Mg2TiGeO6 (space group R3), neutral Mg vacancy (site 2 of 2), 40-atom cell | DFT (LDA) | calculated widest DOS gap near the Fermi level E<sub>F</sub>: 2.979 eV | calculated ε(lowest unoccupied) − ε(highest occupied): 0.086 eV
MoW<sub>2</sub>S<sub>6</sub>, two-dimensional structure | DFT (r2SCAN) | calculated widest DOS gap near the Fermi level E<sub>F</sub>: 1.740 eV | calculated ε(lowest unoccupied) − ε(highest occupied): 1.740 eV
Pb<sub>3</sub>SSe<sub>2</sub> (space group C2/m, #12) | DFT (r2SCAN) | calculated widest DOS gap near the Fermi level E<sub>F</sub>: 0.657 eV | calculated ε(lowest unoccupied) − ε(highest occupied): 0.657 eV
Sc2AlN3 (space group I4/mmm), neutral Sc vacancy, 30-atom cell | DFT (LDA) | calculated widest DOS gap near the Fermi level E<sub>F</sub>: 0.778 eV | calculated ε(lowest unoccupied) − ε(highest occupied): 0.000 eV
MnCr<sub>2</sub>O<sub>4</sub> (manganese(II) chromite) (space group F-43m, #216), germanium on the chromium site, 1 in 8 | DFT-PBE (remark: doubtful: the moment doesn't fit the electron count, so bands are partly filled on this k-mesh) | calculated widest DOS gap near the Fermi level E<sub>F</sub>: 0.707 eV | calculated ε(lowest unoccupied) − ε(highest occupied): 0.000 eV; vs measured: undoped MnCr2O4 (Fd-3m): band gap 2.5 eV (single crystal, 10 K, optical conductivity onset from reflectivity)
ordered W<sub>0.5</sub>Mo<sub>0.5</sub>Se<sub>0.5</sub>Te<sub>1.5</sub> (space group P3m1, #156), neutral selenium-on-tellurium antisite (site 2 of 3), 24-atom cell | DFT-PBE | calculated widest DOS gap near the Fermi level E<sub>F</sub>: 0.530 eV | calculated ε(lowest unoccupied) − ε(highest occupied): 0.530 eV
ordered Sc<sub>0.5</sub>Al<sub>0.5</sub>N (space group P3m1, #156) | DFT (r2SCAN) | calculated widest DOS gap near the Fermi level E<sub>F</sub>: 3.731 eV | calculated ε(lowest unoccupied) − ε(highest occupied): 3.731 eV
CsAgO (space group I4/mmm, #139) | HSE06@PBE | calculated widest DOS gap near the Fermi level E<sub>F</sub>: 2.955 eV | calculated ε(lowest unoccupied) − ε(highest occupied): 2.955 eV
WSeS (tungsten sulfide selenide) (space group C2/m, #12) | rev-vdW-DF2 | calculated widest DOS gap near the Fermi level E<sub>F</sub>: 0.844 eV | calculated ε(lowest unoccupied) − ε(highest occupied): 0.844 eV; vs measured: WSeS (P3m1): optical gap 1.89 eV (film, 1 layer, 4 K, reflectance contrast and photoluminescence)
orthorhombic barium titanium oxide, neutral barium vacancy defect, under +2.4% of biaxial strain in the (001) plane, 30-atom cell | DFT (r2SCAN) (remark: doubtful) | calculated widest DOS gap near the Fermi level E<sub>F</sub>: 2.340 eV; vs measured: undoped BaTiO3 (perovskite, P4mm): band gap 3.3 eV (approximate)
monoclinic aluminum orthoniobate, neutral oxygen vacancy defect (site 1 of 4), 36-atom cell | HSE06@PBE | calculated widest DOS gap near the Fermi level E<sub>F</sub>: 3.389 eV | calculated ε(lowest unoccupied) − ε(highest occupied): 2.242 eV
4H-ZnS (space group P63mc), neutral Zn vacancy (site 2 of 2), 32-atom cell | PBE+D3(BJ) | calculated widest DOS gap near the Fermi level E<sub>F</sub>: 2.257 eV | calculated ε(lowest unoccupied) − ε(highest occupied): 0.000 eV; vs measured: undoped ZnS (4H, P63mc): band gap 3.85 eV
Mg<sub>2</sub>Sn<sub>3</sub>O<sub>8</sub> (space group P6<sub>3</sub>mc, #186) | PBEsol+D3 | calculated widest DOS gap near the Fermi level E<sub>F</sub>: 2.169 eV | calculated ε(lowest unoccupied) − ε(highest occupied): 2.169 eV
ordered Mg<sub>0.5</sub>Zn<sub>0.5</sub>O (space group C2, #5) | HSE06@PBE | calculated widest DOS gap near the Fermi level E<sub>F</sub>: 3.696 eV | calculated ε(lowest unoccupied) − ε(highest occupied): 3.696 eV; vs measured: Mg0.5Zn0.5O (alloy, P63mc): band gap 4.5 eV (film)
Ga<sub>2</sub>AlP<sub>3</sub> (space group Cm, #8) | HSE06+D3(BJ) | calculated widest DOS gap near the Fermi level E<sub>F</sub>: 2.299 eV | calculated ε(lowest unoccupied) − ε(highest occupied): 2.299 eV
ordered Ga<sub>0.5</sub>Al<sub>0.5</sub>P<sub>0.5</sub>As<sub>0.5</sub> (space group P3m1, #156), silicon on the gallium site (next to 3 As and 1 P), 1 in 8 | DFT-PBEsol | calculated widest DOS gap near the Fermi level E<sub>F</sub>: 0.747 eV | calculated ε(lowest unoccupied) − ε(highest occupied): 0.000 eV